Simulation summary

Ba2YO2(AsO4) (space group Amm2) by DFT-HSE06 → average volume per atom 15.4 Å³ per atom
BeNaPO4 (space group I-4) by DFT-HSE06 → average volume per atom 11.2 Å³ per atom [lab value: BeNaPO4 (P21/c): volume 10.74 Å³/atom (diffraction)]
Sr2BaSb2 (space group P-3m1) by DFT-r2SCAN → average volume per atom 43.0 Å³ per atom
allabogdanite (Fe2P) by DFT-r2SCAN → average volume per atom 11.1 Å³ per atom [lab value: Fe2P (P-62m): volume 11.46 Å³/atom (diffraction)]
LiBF4 (space group I-4) by DFT-r2SCAN → average volume per atom 14.7 Å³ per atom [lab value: LiBF4 (P3121): volume 12.67 Å³/atom (200 K, diffraction)]
Co7Pt (space group P-3m1) by DFT-r2SCAN → average volume per atom 11.4 Å³ per atom
PbGe2I6 (space group R-3m) by r²SCAN+rVV10 → average volume per atom 37.6 Å³ per atom
Ag3Fe(CN)6 (space group P-31m) by DFT-r2SCAN → average volume per atom 17.9 Å³ per atom
CoSrCl4 (space group I41/a) by r²SCAN+U → average volume per atom 25.5 Å³ per atom
WTl2O4 (space group P-3m1) by DFT-r2SCAN → average volume per atom 20.0 Å³ per atom
calcite-type SrCO3 by DFT-HSE06 → average volume per atom 14.5 Å³ per atom [lab value: SrCO3 (Pnma): volume 12.95 Å³/atom (diffraction)]
ScNa2RbF6 (space group P63) by DFT-r2SCAN → average volume per atom 15.8 Å³ per atom
MnO2 (space group P42/m) by DFT-r2SCAN → average volume per atom 13.7 Å³ per atom [lab value: MnO2 (P42/mnm): volume 9.26 Å³/atom (diffraction)]
CuAg3F6 (space group R-3) by r²SCAN+rVV10 → average volume per atom 12.9 Å³ per atom
Fe2CaAsN (space group Cmcm) by DFT-r2SCAN → average volume per atom 14.4 Å³ per atom
WAlSr2O6 (space group I4/mmm) by r²SCAN+U → average volume per atom 11.7 Å³ per atom
Ti3Fe3Mn2O12 (space group P1) by r²SCAN+U → average volume per atom 10.6 Å³ per atom
La2MoO6 (space group C2/c) by DFT-r2SCAN → average volume per atom 13.6 Å³ per atom [lab value: La2MoO6 (I-42m): volume 14.85 Å³/atom (diffraction)]
Mg4N2Te (space group Fd-3m) by DFT-PBE → average volume per atom 17.4 Å³ per atom
NiSr2TeO6 (space group P-1) by DFT-r2SCAN → average volume per atom 12.4 Å³ per atom [lab value: NiSr2TeO6 (C2/m): volume 12.33 Å³/atom (diffraction)]
SnPtCa (space group Pnma) by DFT-r2SCAN → average volume per atom 22.4 Å³ per atom
ZnCaS2 (space group P63mc) by DFT-r2SCAN → average volume per atom 22.0 Å³ per atom
CoF2 (space group P-3m1) by r²SCAN+U → average volume per atom 12.6 Å³ per atom [lab value: CoF2 (P42/mnm): volume 11.69 Å³/atom (diffraction)]
NiMgCs2Cl6 (space group P-3m1) by r²SCAN+rVV10 → average volume per atom 26.5 Å³ per atom
Pt4NdK4 (space group I4/m) by DFT-r2SCAN → average volume per atom 34.1 Å³ per atom
Ba3Si2B6O16 (space group P-1) by DFT-r2SCAN → average volume per atom 11.5 Å³ per atom [lab value: volume 11.49 Å³/atom (298 K, diffraction)]
Pd2O3 (space group R-3c) by DFT-PBE → average volume per atom 11.7 Å³ per atom
OsLa3I3 (space group P21/m) by r²SCAN+rVV10 → average volume per atom 36.4 Å³ per atom
CaGaSiN3 (space group Cc) by DFT-HSE06 → average volume per atom 12.0 Å³ per atom
NiMg (space group Pm-3m), no spin by DFT-r2SCAN → average volume per atom 13.7 Å³ per atom
CeCd3As3 (space group P63/mmc) by DFT-r2SCAN → average volume per atom 26.2 Å³ per atom
NiOHF (space group Pmn21) by r²SCAN+U → average volume per atom 8.6 Å³ per atom